DFT results

- Al2 Ga1 La1 Zn1 [I4mm]: PET-OMAD-S (machine-learned potential) cell volume per atom 19.3 A^3/atom
- Tl2Cu2STe [Amm2]: PBEsol ΔHf -0.11 eV atom⁻¹
- chalcopyrite AgAlS2 [I-42d], +3% shear strain between [110] and [001]: vdW-DF2 computed Eg 1.65 eV [experimental value: unstrained AgAlS2 (I-42d): band gap = 3.19 eV (single crystal, 300 K, thermoreflectance)]
- C1 Nb2 Si1 [P63/mmc]: PET-OMAD-S (machine-learned potential) C44 172.8 GPa, Poisson's ratio (Hill) 0.276, polycrystalline longitudinal sound velocity 7.024 km s⁻¹, shear sound speed (polycrystalline) 3.909 km s⁻¹, elastic Debye temperature θD 541.5 K
- Pt4 S6 Se4 V1 [P3m1]: r²SCAN+rVV10 calculated density 7.554 g/cm^3, mean nearest-neighbour (NN) spacing 2.434 Å, a-axis lattice constant 3.585 Å, c lattice constant 26.46 Å, average distance from the V site to its 6 nearest neighbors 2.482 Å
- S7 Sn3 Te1 Zr1 [P3m1], uniaxial [1-100] strain of -0.8%: HSE06 computed Eg 0.00 eV
- In2 Mg1 Zn1 [R-3m], lattice parameters set to AgZnIn2 values: v2-sregTM (remark: doubtful: the k-mesh, or the interpolation on it, may be too coarse) density of electronic states g(E) within roughly 0.2 eV on either side of the Fermi level 0.307 states/eV per atom
- As1 Ca1 Pt2 [I-42d]: HSE06 ΔHf -0.69 eV atom⁻¹